CsO$_{4}$Br [I4$_{1}$/amd], Vac$_{\mathrm{O}}^{×}$, 24 atoms per supercell
functional: DFT (PBEsol)
calculated maximum bandgap in the neighbourhood of the Fermi energy: 2.900 eV
calculated energy separation between the highest filled and lowest empty states: 2.900 eV

bismuth chromium oxide BiCrO$_{3}$ [Pnma]
functional: DFT (PBEsol)
remark: not the ground state
calculated maximum bandgap in the neighbourhood of the Fermi energy: 0.712 eV
calculated energy separation between the highest filled and lowest empty states: 0.712 eV
experimental value: BiCrO3 (C2/c): band gap = 2.7 eV (approximate value)

K$_{2}$TeBr$_{4}$I$_{2}$ [I4/m]
functional: hybrid DFT (HSE06)
calculated maximum bandgap in the neighbourhood of the Fermi energy: 2.355 eV
calculated energy separation between the highest filled and lowest empty states: 2.355 eV

ordered Cd$_{0.25}$Zn$_{0.75}$Te [R3m], Vac$_{\mathrm{Te}}^{×}$ (site 1 of 4), 32 atoms per supercell
functional: DD-r²SCANH
calculated maximum bandgap in the neighbourhood of the Fermi energy: 1.879 eV
calculated energy separation between the highest filled and lowest empty states: 1.879 eV

Li$_{2}$PbGeS$_{3}$Se [Cm]
functional: GW (G₀W₀@r²SCAN)
calculated maximum bandgap in the neighbourhood of the Fermi energy: 2.910 eV
calculated energy separation between the highest filled and lowest empty states: 2.910 eV

lithium mercury bromide Li$_{2}$HgBr$_{4}$ [P$\bar{4}$2m], Ga$_{\mathrm{Hg}}$, 1 out of 4
functional: hybrid DFT (HSE06)
calculated maximum bandgap in the neighbourhood of the Fermi energy: 2.906 eV
calculated energy separation between the highest filled and lowest empty states: 0.000 eV

wolframite-type GaTaO$_{4}$, Ni$_{\mathrm{Ga}}$, 12.5% Ni-doped
functional: DFT (r2SCAN)
calculated maximum bandgap in the neighbourhood of the Fermi energy: 1.706 eV
calculated energy separation between the highest filled and lowest empty states: 0.468 eV
experimental value: undoped GaTaO4 (P2/c): band gap = 4.61 eV (powder, diffuse reflectance)

SiAs$_{2}$, Vac$_{\mathrm{Si}}^{×}$ (site 2 of 2) in a sheet, 48 atoms per supercell
functional: DFT (r2SCAN)
remark: doubtful
calculated maximum bandgap in the neighbourhood of the Fermi energy: 0.889 eV

InGa$_{5}$P$_{4}$As$_{2}$ [Cm]
functional: DFT (PBEsol)
calculated maximum bandgap in the neighbourhood of the Fermi energy: 0.847 eV
calculated energy separation between the highest filled and lowest empty states: 0.847 eV

thortveitite (Sc$_{2}$Si$_{2}$O$_{7}$), Cr$_{\mathrm{Sc}}$, 1 out of 8
functional: DFT (PBEsol)
calculated maximum bandgap in the neighbourhood of the Fermi energy: 2.119 eV
calculated energy separation between the highest filled and lowest empty states: 2.119 eV

ordered In$_{0.5}$Al$_{0.5}$BP$_{2}$ [Pmm2], In$_{\mathrm{Al}}^{×}$, 32 atoms per supercell
functional: optB88-vdW
calculated maximum bandgap in the neighbourhood of the Fermi energy: 0.547 eV
calculated energy separation between the highest filled and lowest empty states: 0.547 eV

radium thorium nitride RaThN$_{2}$ [P6$_{3}$/mmc], Th$_{\mathrm{Ra}}^{×}$, 32 atoms per supercell
functional: hybrid DFT (HSE06)
calculated maximum bandgap in the neighbourhood of the Fermi energy: 1.295 eV
calculated energy separation between the highest filled and lowest empty states: 0.000 eV

beryllium gallium aluminum selenide BeGaAlSe$_{4}$ [I$\bar{4}$], In$_{\mathrm{Al}}$, 1 out of 8
functional: LMBJ
calculated maximum bandgap in the neighbourhood of the Fermi energy: 2.578 eV
calculated energy separation between the highest filled and lowest empty states: 2.578 eV

Y$_{2}$CN$_{2}$O$_{2}$ [P$\bar{3}$m1], As$_{\mathrm{N}}$, 1 out of 18
functional: DFT (r2SCAN)
calculated maximum bandgap in the neighbourhood of the Fermi energy: 3.910 eV
calculated energy separation between the highest filled and lowest empty states: 3.910 eV

strontium vanadium nitride Sr$_{2}$VN$_{3}$ [C2/c], Sn$_{\mathrm{V}}$, 1 out of 4
functional: hybrid DFT (HSE06)
calculated maximum bandgap in the neighbourhood of the Fermi energy: 2.084 eV
calculated energy separation between the highest filled and lowest empty states: 0.394 eV
net μ$_{spin}$ per cell: 1 μB
maximum local spin moment: 0.337 μB

copper indium telluride CuInTe$_{2}$ [Pmn2$_{1}$]
functional: hybrid DFT (HSE06)
calculated maximum bandgap in the neighbourhood of the Fermi energy: 0.373 eV
calculated energy separation between the highest filled and lowest empty states: 0.373 eV
experimental value: CuInTe2 (I-42d): band gap = 0.96 eV

In$_{2}$SnBr$_{2}$I$_{2}$ [P$\bar{1}$], Br$_{\mathrm{i}}^{×}$, 35 atoms per supercell
functional: DFT (r2SCAN)
calculated maximum bandgap in the neighbourhood of the Fermi energy: 1.570 eV
calculated energy separation between the highest filled and lowest empty states: 0.000 eV

ordered HfSnS$_{3.5}$Se$_{0.5}$ [P3m1]
functional: rSCAN
calculated maximum bandgap in the neighbourhood of the Fermi energy: 1.062 eV
calculated energy separation between the highest filled and lowest empty states: 1.062 eV

Ga6AlP5As2 [Cm]
functional: HSE12
calculated maximum bandgap in the neighbourhood of the Fermi energy: 2.342 eV
calculated energy separation between the highest filled and lowest empty states: 2.342 eV

InGa2AlAs4 [Pmm2]
functional: DD-RSH-CAM
calculated maximum bandgap in the neighbourhood of the Fermi energy: 1.275 eV
calculated energy separation between the highest filled and lowest empty states: 1.275 eV

α-V2O5 [Pmmn], Cu substituting for V, 1 in 8
functional: hybrid DFT (HSE06)
remark: doubtful
calculated maximum bandgap in the neighbourhood of the Fermi energy: 1.783 eV
experimental value: undoped V2O5 (Pmmn): band gap = 2.23 eV

AgInS2 [R3m], neutral Ag interstitial, 28-atom cell
functional: hybrid DFT (HSE06)
calculated maximum bandgap in the neighbourhood of the Fermi energy: 1.367 eV
calculated energy separation between the highest filled and lowest empty states: 0.000 eV
experimental value: undoped AgInS2 (chalcopyrite, I-42d): band gap = 1.9 eV (direct, at unspecified low temperature, electroreflectance)

ScBi2InO6 [R3], Sn substituting for Bi (site 2 of 2), 1 in 8
functional: r²SCAN0
remark: doubtful
calculated maximum bandgap in the neighbourhood of the Fermi energy: 2.546 eV

BaLa2SnO6 [P21/c]
functional: hybrid DFT (HSE06)
calculated maximum bandgap in the neighbourhood of the Fermi energy: 5.085 eV
calculated energy separation between the highest filled and lowest empty states: 5.085 eV